crystal	symmetry	system	method	mean atomic volume [Å³/atom]	experiment
In2Ga2PSbAs2	C2	+1% uniaxial strain along [010]	GGA-PBE	27.3	-
Ag3 Ni1	Pmm2, #25	-	PET-OMat-S (machine-learned potential)	16.0	-
hexagonal diamond (carbon)	-	-	PBEsol+D3	5.6	volume 5.56 Å³/atom (diffraction)
Ba1 O1 Se1 Sr1	P4/mmm, #123	at 6 GPa	SevenNet-l3i5 (machine-learned potential)	25.1	-
Co5 Pd3 Si8	Cm, #8	+2% uniaxial strain along [100]	GGA-PBE	13.1	-
zinc oxide	P4/nmm, #129	-	rev-vdW-DF2	13.8	ZnO (P63mc): volume 11.90 Å³/atom (298 K, diffraction)
Mo1 Si2 Ti1	Pmc21, #26	+0.75% biaxial strain in the (100) plane	optB88-vdW	14.7	-
Fe1 Ga2 Mn1	P4/mmm, #123	-	GGA-PBEsol	12.5	-